We ran HSE06 hybrid DFT on ZnBe3Te4 [I-42m] and found that its computed E_g is 2.72 eV.

When CuMgP₂O₇ [P1̄, no. 2] is calculated with the RPA on the spins' coupling (on r2SCAN+U's orbitals), the RPA energy gain of ferromagnetic over antiparallel alignment is -4 meV per magnetic atom.

We ran r2SCAN meta-GGA on elpasolite Cs2KInF6 [Fm-3m] and found that its ρ is 4.47 g/cm^3, its formation energy ΔE_cp relative to the most competing phases is -39 meV atom⁻¹ and its energy of cohesion is 4.01 eV per atom.

We ran r2SCAN meta-GGA on the (101) surface plane of α-tungsten silicide and found that its work function φ is 5.12 eV. In the lab, WSi2 (I4/mmm) shows a work function of 4.62 eV.

When Sc₂GeTe₄ [C2/m, no. 12] is calculated with AFQMC on cohesion (with the RPA's size correction), the E_coh (AFQMC) is 4.003 eV per atom and the proportion of the cohesion energy arising from correlation effects is 47 %.

We ran r2SCAN+rVV10 on α-germanium(II) sulfide and found that its volume is 21.1 Å³/atom. Experiment gives it a volume of 20.48 Å³/atom (diffraction).

When Cs₆Na₂MnW₆O₂₄·12H₂O [R3̄m, no. 166] is calculated with r2SCAN+U+rVV10, the bulk modulus B_0 is 38 GPa.

We ran HSE06 hybrid DFT on barium hypomanganate (Ba₃Mn₂O₈) [R3̄m, no. 166] and found that its max. atomic moment is 1.52 Bohr magnetons, its net magnetization is 0.00 T and its min(E_non-FM) − E_FM is -2 meV per magnetic atom.

When Ba₂O(OH)₂ [R3̄m, no. 166] is calculated with r2SCAN meta-GGA, the E_f is -2.13 eV per atom.

When the (103) surface of Ti3CO2 [Fddd] is calculated with r2SCAN meta-GGA, the surface energy is 1.47 J/m².

We ran GGA-PBEsol on Nb₄CoSi [P4/mcc, no. 124] and found that its shear modulus is 106 GPa and its tensile modulus is 270 GPa.

We ran r2SCAN meta-GGA on MgB₉N [R3̄m, no. 166] and found that its E_f is -0.43 eV per atom.